At the r2SCAN+SOC level, Rb₂PbSn₂S₄ (space group C2/m) shows a r2SCAN+SOC band gap of 0.99 eV.
According to r2SCAN+SOC, ScAuGe (space group F4̄3m) has a r2SCAN+SOC band gap of 0.23 eV.
According to r2SCAN+SOC, K3Bi2ScSe6 (space group C2/m) has a r2SCAN+SOC band gap of 1.48 eV.
At the r2SCAN+SOC level, Na₂TlCl₅ (space group Cmcm) shows a r2SCAN+SOC band gap of 1.98 eV.
At the r2SCAN+SOC level, Ga₂Te₅ (space group Cc) shows a r2SCAN+SOC band gap of 0.85 eV. In the lab, Ga2Te5 (I4/m) shows a smallest direct gap of 1.36 eV (film, optical absorption corrected for scattering).
At the r2SCAN+SOC level, RbCaScBr₆ (space group P3̄1c) shows a r2SCAN+SOC band gap of 3.82 eV.
According to r2SCAN+SOC, LiP5 (space group Pna21) has a r2SCAN+SOC band gap of 1.50 eV.
According to r2SCAN+SOC, CsBi(CO₃)₂ (space group C2/c) has a r2SCAN+SOC band gap of 3.86 eV.
According to r2SCAN+SOC, KSb₂Cl₇ (space group P1̄) has a r2SCAN+SOC band gap of 3.59 eV.
According to r2SCAN+SOC, Cd3O2(SO4) (space group P-1) has a r2SCAN+SOC band gap of 2.06 eV.
According to r2SCAN+SOC, WMoSeS₃ (space group P6̄m2) has a r2SCAN+SOC band gap of 0.78 eV.
At the r2SCAN+SOC level, Ba2GaSbO6 (space group Fm-3m) shows a r2SCAN+SOC band gap of 1.15 eV.